Simulation summary

Within r2SCAN, VTaCN (#8) is found to have a volume of 10.0 Å³ per atom.
In3GaAl4N8 (P1) was studied in SevenNet-l3i5+D3(BJ) (machine-learned potential), where its volume equals 12.4 Å³ per atom.
Experiment gives Sb2Se3 (Pnma) a volume of 27.09 Å³/atom (diffraction). rhombohedral Sb2Se3 was studied in SevenNet-0+D3(BJ) (machine-learned potential), where its volume equals 26.3 Å³ per atom.
Within PBE, TiGe2O6 (#5) is found to have a volume of 16.0 Å³ per atom.
PbBaSSe (#160) was studied in PBE, where its volume equals 31.9 Å³ per atom.
AuCuSn2 (Imm2) was studied in PET-OMat-S (machine-learned potential), where its volume equals 21.7 Å³ per atom.
GeSi2N4 (#6) was studied in PBE, where its volume equals 11.3 Å³ per atom.
In the lab, As (R-3m) shows a volume of 21.52 Å³/atom (299 K, diffraction). gray As (R-3m) was studied in MACE-MPA-0+D3(BJ) (machine-learned potential), where its volume equals 21.7 Å³ per atom.
In the lab, HfSiO4 (I41/amd) shows a volume of 10.73 Å³/atom (diffraction). Within MACE-MPA-0+D3(BJ) (machine-learned potential), HfSiO4 (#65) is found to have a volume of 10.0 Å³ per atom.
In experiments on SiO2 (C2221), the volume is 15.08 Å³/atom (diffraction). orthorhombic tridymite (SiO2) (#20) was studied in PBE, where its volume equals 15.7 Å³ per atom.
Within MACE-MPA-0 (machine-learned potential), Sn5Sb (#8) is found to have a volume of 28.5 Å³ per atom.
In experiments on Ni2LaSi (R-3m), the volume is 17.63 Å³/atom (293 K, diffraction). Ni2LaSi (#166) was studied in SevenNet-0 (machine-learned potential), where its volume equals 17.5 Å³ per atom.